With B3LYP, we obtain for B2 ZnCu an energy of formation of -0.08 eV per atom. Experimentally, it has a formation enthalpy of -23.45 kJ/mol (β′, 298 K).

Calculations on pyrochlore Ti2Y2O7 with revPBE+D3 yield an energy of formation of -3.30 eV per atom. Measurements on it find a formation enthalpy of -3874 kJ/mol, or -3.65 eV/atom (298 K).

With r2SCAN meta-GGA, we obtain for tetragonal Al14Ca12O33 [I-4, No. 82] an energy of formation of -3.30 eV per atom. Experiment gives Al14Ca12O33 (I-43d) a formation enthalpy of -4617 kcal/mol (298 K).

With r2SCAN0, we obtain for orthorhombic ZnDyCsTe3 [Cmcm, No. 63] an energy of formation of -1.44 eV per atom.

With vdW-DF3-opt2, we obtain for zinc-blende BeS an energy of formation of -1.18 eV per atom. Experiment gives BeS (F-43m) a formation enthalpy of -56 kcal/mol, or -1.21 eV/atom (zincblende, 298.15 K, solution calorimetry).

Calculations on olivine-type ZnTm2S4 with DFT-LDA yield an energy of formation of -1.76 eV per atom.

Calculations on orthorhombic PbSrO3 [Pnma, No. 62] with optB88-vdW yield an energy of formation of -1.97 eV per atom. Measurements on it find a formation enthalpy of -949.4 kJ/mol (powder, 298.15 K, isoperibol solution calorimetry in 6M HCl).

With revTPSS, we obtain for Cr3Si-type Mo3Si an energy of formation of -0.39 eV per atom. Experiment gives it a formation enthalpy of -116.4 kJ/mol (cubic).